titanium zirconium nitride TiZr5N6 (C2/m) by DFT-PBE → atomic volume 12 Å3/atom
AgAlC2O6 (R-3) by BLYP → atomic volume 11 Å3/atom
α-GeSe (Pnma), -0.75% uniaxial strain along [001] by rev-vdW-DF2 → atomic volume 24 Å3/atom; vs experimental value: unstrained GeSe (Pnma): volume = 22.91 Å³/atom (diffraction)
NaLiCo2O3 (P212121) by PBE+U → atomic volume 12 Å3/atom
ferroelectric LiTaO3 (R3c) by DFT (LDA) → atomic volume 10 Å3/atom; vs experimental value: volume = 10.56 Å³/atom (diffraction)
hexagonal MnPtGa (P63/mmc), spins ferromagnetic by DFT-PBE → atomic volume 15 Å3/atom; vs experimental value: MnPtGa (P63/mmc): volume = 15.08 Å³/atom (diffraction)
TaNbCN (P3m1) by DFT (LDA) → atomic volume 11 Å3/atom
TaHf4C2N3 (R-3m), +0.8% biaxial strain in the (0001) plane by PET-OMAD-S (machine-learned potential) → atomic volume 12 Å3/atom
ZrGe2SiO8 (C2), +1.5% biaxial strain parallel to (001) by SevenNet-l3i5 (machine-learned potential) → atomic volume 19 Å3/atom
Ge5Si (P3m1), -1% biaxial strain parallel to (0001) by Tersoff (force field) → atomic volume 22 Å3/atom
InGa2Sb3 (Imm2) by rev-vdW-DF2 → atomic volume 32 Å3/atom
lanthanum aluminum boride LaAl2B (P6222), uniaxially strained by +2% along [11-20] by DFT-PBE → atomic volume 19 Å3/atom
Mg4SeTe3 (P4mm) by DFT (LDA) → atomic volume 27 Å3/atom
hafnium tin oxide HfSnO4 (R-3m) by LAK → atomic volume 11 Å3/atom
tetrataenite (NiFe), -4.5% biaxial strain parallel to (001) by PET-OMat-S (machine-learned potential) → atomic volume 10 Å3/atom; vs experimental value: unstrained NiFe (P4/mmm): volume = 11.49 Å³/atom (diffraction)
AlZrCN (P4/mmm), -0.75% biaxial strain parallel to (001) by DFT-PBE → atomic volume 11 Å3/atom
tin germanide SnGe (F-43m) by DFT-PBE → atomic volume 30 Å3/atom
Al4TeSe2S (P3m1) by PBE+D3 → atomic volume 26 Å3/atom
hafnium tungsten oxide HfWO5 (Pm) by DFT-r2SCAN → atomic volume 14 Å3/atom
cadmium arsenide CdAs2 (I4122), +1% biaxial strain parallel to (001) by PET-OMAD-S (machine-learned potential) → atomic volume 25 Å3/atom
Sn5OSe4 (I4/mmm) by MACE-MPA-0 (machine-learned potential) → atomic volume 26 Å3/atom
BaSnO2S (P4/mmm), at 1.5 GPa by SevenNet-l3i5 (machine-learned potential) → atomic volume 18 Å3/atom
B3NAs2 (P3m1) by GFN1-xTB (tight binding) → atomic volume 11 Å3/atom
platinum nickel silicide PtNiSi (F-43m) by DFT (LDA) → atomic volume 14 Å3/atom
platinum nickel silicide PtNi3Si4 (Pmc21) by DFT-PBE → atomic volume 13 Å3/atom
Pb2ZrNbO6 (P4/mmm) by PET-OMAD-S (machine-learned potential) → atomic volume 14 Å3/atom
NbCrFe (Cm) by DFT-PBE → atomic volume 14 Å3/atom
hexagonal diamond Si, -1.5% biaxial strain parallel to (0001) by SCC-DFTB (tight binding) → atomic volume 20 Å3/atom; vs experimental value: unstrained Si (Fd-3m): volume = 20.02 Å³/atom (diffraction)
In2CN (R-3m) by RPBE → atomic volume 14 Å3/atom
Fe2CoPt3Ni2 intermetallic (Pmm2) by MACE-MPA-0 (machine-learned potential) → atomic volume 13 Å3/atom
aluminum gallium arsenide AlGaAs2 (Pmn21) by GFN1-xTB (tight binding) → atomic volume 23 Å3/atom
calcite-type ScBO3 (R-3c) by PET-OMat-S (machine-learned potential) → atomic volume 10 Å3/atom; vs experimental value: volume = 9.93 Å³/atom (diffraction)